Computed values

[SevenNet-0 (machine-learned potential)] TiRu2Al (P4/mmm), +2% uniaxial strain along [001]: min. optical phonon freq. at Γ (imag. as negative) = 104.8 cm-1
[PBE+D3(BJ)] ordered WS1.25Te0.75 (Cm, No. 8), ε_biax = -1.2% in the (100) plane: volume per atom = 20 Å^3/atom
[DFT-PBEsol] LiAgAuSn intermetallic (F-43m, No. 216): volume per atom = 18 Å^3/atom
[CHGNet 0.3.0+D3(BJ) (machine-learned potential)] orthorhombic SiSe2 (Ibam), -0.75% biaxial strain in the (001) plane: volume per atom = 26 Å^3/atom [experiment: unstrained SiSe2 (Ibam): volume 28.25 Å³/atom (diffraction)]
[DFT (LDA)] Ga2GeSe2Te2 (I-4m2, No. 119): N(E) within ~0.2 eV of E_F = 0.447 states/eV per atom
[DFT-PBE] ordered Mg0.25Hg0.75Te (Cm, No. 8) (remark: doubtful: it includes the strain energy of another functional's geometry): E_form = -0.3 eV per atom
[DFT-PBEsol] molybdenum tetraboride (MoB4) (Immm, No. 71), (001) plane strained biaxially by +2%, remaining dimensions unchanged: N(E) within ~0.2 eV of E_F = 0.093 states/eV per atom, strain energy per atom = 13.41 meV per atom, half-trace of the in-plane stress tensor (compression negative) = 12.34 GPa
[SCC-DFTB (tight binding)] 4H-silver, under uniaxial strain of -0.75% in the [1-100] direction: N(E) within ~0.2 eV of E_F = 0.346 states/eV per atom, average electron speed at the Fermi level = 11.29 10⁵ m/s, strain energy per atom = 0.235 meV per atom, axial stress under uniaxial loading (tensile positive) = -0.460 GPa
[DFT-r2SCAN] titanium orthosilicate (TiSiO4) (P4_122, No. 91) (remark: doubtful): harmonic average of the effective mass of holes over crystal directions = 1.463 mₑ
[DFT-PBE] SrCo2Al9 intermetallic (P6/mmm, No. 191): E_form = -0.4 eV per atom
[DFT-PBE] trigonal selenium (P3_121, No. 152): bulk modulus K = 10 GPa [experiment: bulk modulus 8.3 GPa (298 K)]
[PET-MAD-S 1.6 (machine-learned potential)] CGeSn2 (R3m, No. 160): volume per atom = 22 Å^3/atom